Within r2SCAN, delafossite AgAlO2 [R-3m] is found to have a computed energy band gap of 1.78 eV. Experiment gives it an optical gap of 3.6 eV (powder, diffuse reflectance).
Within RPBE, TaNbC2 (tantalum niobium carbide) [P4/mmm] is found to have a Debye temperature ΘD from the average sound velocity of 622.1 K.
Bi2S (bismuth sulfide) [P-3m1] was studied in PBE+D3, where its density of states N(E) averaged over approximately EF ± 0.4 eV equals 0.364 states/eV per atom.
Within PET-OMAD-S (machine-learned potential), In3AlAs4 [Amm2] is found to have a configurational energy relative to the ordered Cm structure containing 42% unlike pairs of 4.451 meV atom⁻¹.
Ta2AsP [Pmm2] was studied in PET-OMAD-S (machine-learned potential), where its cell volume per atom equals 16.3 Å³ per atom.
β-LiAl was studied in r2SCAN, where its cell volume per atom equals 15.8 Å³ per atom.
InGaAl2N4 (indium gallium aluminum nitride) [I-42m] (+4.5% shear strain between [100] and [001]) was studied in MACE-MPA-0 (machine-learned potential), where its strain energy equals 10.96 meV atom⁻¹ and its σ_shear equals 6.415 GPa.
HfSi2O6 [C222] was studied in BLYP, where its computed min. direct gap equals 5.143 eV.
Within PET-OMAD-S+D3(BJ) (machine-learned potential), SCl [Aea2] is found to have a cell volume per atom of 23.7 Å³ per atom.
WIrO6 (tungsten iridium oxide) [P4/mmm] (-1.2% uniaxial strain along [001]) was studied in PBEsol, where its density of states N(E) averaged over approximately EF ± 0.2 eV equals 0.381 states/eV per atom, its strain energy equals 3.903 meV atom⁻¹ and its stress along the uniaxial loading direction (positive for tension) equals -7.621 GPa.
MgZnO2 (magnesium zinc oxide) [P3m1] was studied in PBE, where its me* equals 0.26 m_0.
Within PBEsol, rutile TiO2 [P42/mnm] (+1.2% biaxial strain in the (100) plane) is found to have a c-axis length of 2.978 Å, a crystallographic density Dx of 4.235 g/cm³, a mean nearest-neighbor separation of 1.955 Å, a d_min(O–first shell) of 1.955 Å, a distance from oxygen to the furthest atom in its first coordination sphere of 1.978 Å and a relative change in the (100) interplanar spacing of -1.531 %. Experiment gives unstrained TiO2 (P42/mnm) a = 4.59, c = 2.96 Å (powder, X-ray diffraction). Experiment gives unstrained TiO2 (rutile, P42/mnm) a density of 4.17 g/cm³.
MgS (magnesium sulfide) [P63mc] (at 1.5 GPa) was studied in PBEsol, where its cell volume per atom equals 22.0 Å³ per atom. In experiments on MgS (Fm-3m) at ambient pressure, the volume is 17.61 Å³/atom (diffraction).
Within PBEsol, Hf2GeO6 [P-3m1] is found to have a lowest Γ-point phonon frequency excluding acoustic modes (imaginary reported as negative) of 55.07 cm⁻¹.
Within optB88-vdW, 3C-SiC is found to have a harmonic average of the effective mass of holes over crystal directions of 0.504 m_0, a Hill shear modulus of 195.6 GPa, an aggregate Young's modulus Y (VRH) of 448.1 GPa, an elastic constant C11 of 393.5 GPa and an elastic constant C12 of 119.1 GPa. As measured, SiC (F-43m) has a hole mass of 0.45 m_e (3C), a shear modulus of 168 GPa (β, single crystal, unrelaxed, resolved on {111}<110> slip system, from measured elastic constants), a Young's modulus of 400 GPa (β, ceramic), a C11 of 390 GPa (cubic) and a C12 of 142 GPa (β, single crystal, 298 K).
1T-HfSe2 (-1% biaxial strain in the (0001) plane) was studied in LDA, where its cell volume per atom equals 23.0 Å³ per atom.